{"formula": "Cu3 Nb1 S2 Se2", "sg": "Cmm2, no. 35", "case": "+0.5% biaxial strain in the (001) plane", "xc": "GLLB-SC", "electron band mass [m_e]": 1.10}
{"formula": "Cu1 Pb1 Se2", "sg": "P4/mmm, no. 123", "xc": "DFT (PBE)", "formation enthalpy [eV/atom]": -0.09}
{"formula": "Li2 Nb1 O6 Ta1", "sg": "R-3, no. 148", "case": "-2% biaxial strain in the (0001) plane", "xc": "PET-OMat-S (machine-learned potential)", "energy relative to the unstrained structure [meV atom⁻¹]": 6.630, "average in-plane normal stress (+ tensile, − compressive) [GPa]": -4.931}
{"formula": "Ca2 Co1 O6 Os1", "sg": "P21/c, no. 14", "xc": "PBE+U", "volume per atom [Å³/atom]": 11.8}
{"formula": "Co4 Ni1 Si10", "sg": "Immm, no. 71", "case": "at 8 GPa", "xc": "r2SCAN meta-GGA", "theoretical energy band gap [eV]": 0.00}
{"formula": "PbSc2ZrO6", "sg": "P21/c", "xc": "HSE06 hybrid DFT", "theoretical energy band gap [eV]": 2.46}
{"formula": "Hf1 S4 V1", "sg": "C2/m, no. 12", "case": "spins alternating (001) planes", "xc": "PBE+D3(BJ)", "volumetric mass density [g/cm³]": 5.254, "average nearest-neighbor distance [Å]": 2.409}
{"formula": "ordered W0.5Mo0.5O2", "sg": "P-6m2, no. 187", "case": "-0.5% uniaxial strain along [1-100]", "xc": "PBE+D3(BJ)", "softest optical mode frequency at q = 0 (negative if unstable) [cm⁻¹]": 23.98}
{"formula": "fcc titanium", "xc": "DFT (PBEsol)", "ΘD (elastic) [K]": 367.1, "expt.": "Ti (P63/mmc): Debye temperature 420 K (compiled low-temperature limit)"}
{"formula": "Ba2 Hf1 O6 Pb1", "sg": "P4/mmm, no. 123", "xc": "r2SCAN meta-GGA", "remark": "doubtful", "harmonic mean of the directional hole effective masses [m_e]": 0.591}
{"formula": "MnCu3", "sg": "Cmmm", "xc": "PW91", "remark": "not the ground state", "magnetic moment per atom [μB per atom]": 0.89}
{"formula": "CdZnS2", "sg": "P3m1", "case": "+3% biaxial strain in the (11-20) plane", "xc": "PBEsol+D3", "harmonic mean of the directional hole effective masses [m_e]": 0.406}
{"formula": "δ′-niobium nitride", "sg": "P63/mmc, no. 194", "case": "+1% biaxial strain in the (0001) plane", "xc": "r2SCAN meta-GGA", "D(E) averaged from about 0.2 eV below to about 0.2 eV above EF [states/eV per atom]": 0.190, "average band velocity magnitude at EF [10⁵ m/s]": 4.618, "energy relative to the unstrained structure [meV atom⁻¹]": 4.748, "average in-plane normal stress (+ tensile, − compressive) [GPa]": 7.250}
{"formula": "ordered W0.25Mo0.75", "sg": "Pmma, no. 51", "xc": "DFT (PBEsol)", "longest W–neighbour distance in the first coordination sphere [Å]": 2.723}
{"formula": "L10 PdPt", "sg": "P4/mmm", "xc": "EAM (force field)", "ΔE relative to the R-3m configuration [meV atom⁻¹]": 13.94}
{"formula": "half-Heusler LiMgBi", "xc": "revPBE", "softest optical mode frequency at q = 0 (negative if unstable) [cm⁻¹]": 187.9}
{"formula": "erniggliite (Tl2As2SnS6)", "case": "+1.2% biaxial strain in the (0001) plane", "xc": "GLLB-SC", "electron band mass [m_e]": 0.40}
{"formula": "Al1 Ga1 In1 N3", "sg": "P3m1, no. 156", "case": "at 3 GPa", "xc": "DFT (PBE)", "(V − V0)/V0 [%]": -1.819}
{"formula": "Ni2 Pt1 Si4 Zr1", "sg": "Pm, no. 6", "xc": "MACE-MPA-0 (machine-learned potential)", "remark": "doubtful: it relaxed to a cell whose proportions differ from the given one's by over 8%", "volume per atom [Å³/atom]": 14.4}
{"formula": "ordered CdS0.5Se0.5", "sg": "P-6m2, no. 187", "case": "-1.2% biaxial strain in the (0001) plane", "xc": "SevenNet-0 (machine-learned potential)", "volume per atom [Å³/atom]": 22.3}
{"formula": "SnSi2Ge3", "sg": "P3m1", "xc": "optB88-vdW", "D(E) averaged from about 0.2 eV below to about 0.2 eV above EF [states/eV per atom]": 0.035}
{"formula": "C1 Ca4 Cl4", "sg": "I4/mmm, no. 139", "xc": "PBE0@PBE", "theoretical energy band gap [eV]": 2.37}
{"formula": "LuAuSn", "sg": "F-43m", "xc": "DFT (PBEsol)", "D(E) averaged from about 0.2 eV below to about 0.2 eV above EF [states/eV per atom]": 0.072}
{"formula": "GaAl3N4", "sg": "Pm", "case": "+2% biaxial strain in the (010) plane", "xc": "DFT (PBEsol)", "longest N–neighbour distance in the first coordination sphere [Å]": 1.984, "relative change in the (010) interplanar spacing [%]": -1.131}
{"formula": "HfGeSiO6", "sg": "P2", "xc": "r2SCAN meta-GGA", "volumetric mass density [g/cm³]": 3.864, "average nearest-neighbor distance [Å]": 1.689, "unit-cell edge length a [Å]": 5.313, "lattice constant b [Å]": 6.090, "c-axis length [Å]": 5.606, "interaxial angle β in the conventional cell [deg]": 117.3}
{"formula": "ordered SnS0.5Se0.5", "case": "two-dimensional structure", "xc": "LDA (VWN)", "theoretical minimum direct band gap [eV]": 1.030}
{"formula": "La1 O8 Ta2 Y1", "sg": "C2, no. 5", "case": "+0.75% biaxial strain in the (001) plane", "xc": "SevenNet-0 (machine-learned potential)", "energy relative to the unstrained structure [meV atom⁻¹]": 0.837, "average in-plane normal stress (+ tensile, − compressive) [GPa]": 1.283}
{"formula": "α-Zr", "sg": "P63/mmc", "xc": "r2SCAN meta-GGA", "volumetric mass density [g/cm³]": 6.443, "average nearest-neighbor distance [Å]": 3.185, "unit-cell edge length a [Å]": 3.247, "c-axis length [Å]": 5.151, "minimum pair distance r_min around Zr sites [Å]": 3.185, "expt.": "density 6.49 g/cm³ (hexagonal), a = 3.23, c = 5.15 Å (α, hcp, phase stable below 840 C)"}
{"formula": "CoPt3Ni2Cu6", "sg": "Pmm2", "xc": "EAM (force field)", "Hill shear modulus [GPa]": 56.83, "VRH Young's modulus [GPa]": 154.3}
{"formula": "pyrochlore lutetium titanate", "sg": "Fd-3m, no. 227", "xc": "DFT (PBEsol)", "Hill shear modulus [GPa]": 105.8, "VRH Young's modulus [GPa]": 270.9, "c11 [GPa]": 365.1, "c12 [GPa]": 125.1, "c44 [GPa]": 97.36}
{"formula": "InGaSe2", "sg": "R3m", "xc": "DFT-LDA", "remark": "without LO-TO splitting", "maximum zone-center phonon frequency (no LO-TO splitting) [cm⁻¹]": 271}
{"formula": "NiAg2Al3", "sg": "P4/mmm", "case": "+0.75% biaxial strain in the (001) plane", "xc": "DFT (PBEsol)", "D(E) averaged from about 0.2 eV below to about 0.2 eV above EF [states/eV per atom]": 0.227, "energy relative to the unstrained structure [meV atom⁻¹]": 0.611, "average in-plane normal stress (+ tensile, − compressive) [GPa]": 0.714}